First-principles data

DFT (r2SCAN) gives CuInGaO₄ [P2₁/m] an atomic volume of 11.5 Å3/atom. r²SCAN+rVV10 predicts that La₂Pd₂S₅ [P4₂/m] has an atomic volume of 22.1 Å3/atom. r²SCAN+U gives AuV₂O₆ [P1̄] an atomic volume of 14.8 Å3/atom. DFT (r2SCAN) gives CaNi₉Al₉ [R3m] an atomic volume of 13.2 Å3/atom. DFT (r2SCAN) gives LiCu5Nb2S8 [I-4m2] an atomic volume of 21.4 Å3/atom. DFT (PBEsol) gives LaTi3VN5 [Pmmn] an atomic volume of 10.6 Å3/atom. DFT (r2SCAN) gives TiAl₂ [C2/m] an atomic volume of 15.8 Å3/atom. In experiments on TiAl2 (Cmmm), the volume is 16.09 Å³/atom (diffraction). DFT (r2SCAN) predicts that chalcopyrite silver aluminium diselenide has an atomic volume of 24.6 Å3/atom. Measurements on it find a volume of 23.83 Å³/atom (diffraction). DFT (r2SCAN) predicts that CsLaRu₄As₄ [P4/mmm] has an atomic volume of 22.0 Å3/atom. DFT (r2SCAN) predicts that Hf3Ni2Si [Cmcm] has an atomic volume of 16.6 Å3/atom. DFT (r2SCAN) gives Zr4GaC3 [P63/mmc] an atomic volume of 15.1 Å3/atom. r²SCAN+rVV10 gives Ba2PdI2 [P-3m1] an atomic volume of 43.3 Å3/atom. DFT (r2SCAN) predicts that ScAlN₂ [P6₃mc] has an atomic volume of 11.3 Å3/atom. r²SCAN+rVV10 predicts that Be₂GeSiAs₄ [P2₁] has an atomic volume of 19.2 Å3/atom. hybrid DFT (HSE06) predicts that Rb₆Mg₂O₅ [P4₂/mnm] has an atomic volume of 23.2 Å3/atom. DFT (r2SCAN) predicts that Sc6Hf6Ti4C11 [R-3m] has an atomic volume of 14.3 Å3/atom. DFT (r2SCAN) gives chalcopyrite BeSnAs₂ [I4̄2d] an atomic volume of 22.3 Å3/atom. DFT (r2SCAN) gives Pr₂MgNiO₆ [P2₁/c] an atomic volume of 11.2 Å3/atom. hybrid DFT (HSE06) predicts that Li₅InO₄ [Pmmn] has an atomic volume of 10.6 Å3/atom. DFT (r2SCAN) predicts that Tb₈CrTe₁₃Cl [Cmc2₁] has an atomic volume of 28.9 Å3/atom. Experimentally, it has a volume of 28.20 Å³/atom (153 K, diffraction). DFT (r2SCAN) predicts that Ti₅Ge₄N₃ [R3̄m] has an atomic volume of 13.1 Å3/atom. DFT (r2SCAN) gives Li₄Co₂Al₅ [Cmcm] an atomic volume of 13.5 Å3/atom. r²SCAN+rVV10 predicts that Mg₃ZnO₄ [R3̄m] has an atomic volume of 9.3 Å3/atom. r²SCAN+U predicts that sodium cuprate(III) (NaCuO₂) [Cmcm] has an atomic volume of 12.9 Å3/atom. Measurements on NaCuO2 (C2/m) find a volume of 11.45 Å³/atom (diffraction). r²SCAN+rVV10 gives NaHg2AlO4 [P-421c] an atomic volume of 14.1 Å3/atom. DFT (r2SCAN) predicts that ZnTi₃N₂ [P6₃/mmc] has an atomic volume of 11.9 Å3/atom. r²SCAN+rVV10 predicts that Co₂GeSe [Pmc2₁] has an atomic volume of 13.6 Å3/atom. r²SCAN+rVV10 gives LiCdAlTe3 [C222] an atomic volume of 31.1 Å3/atom. DFT (r2SCAN) predicts that Ac₂Au [Pnma] has an atomic volume of 35.0 Å3/atom. DFT (r2SCAN) gives La₂RuSn [Pnma] an atomic volume of 28.8 Å3/atom. DFT (r2SCAN) gives Hf3Ta3Sn2C4 [P-3m1] an atomic volume of 14.8 Å3/atom. r²SCAN0 gives Ba₇Ca₁₆GeBr₄₈ [P31m] an atomic volume of 36.2 Å3/atom.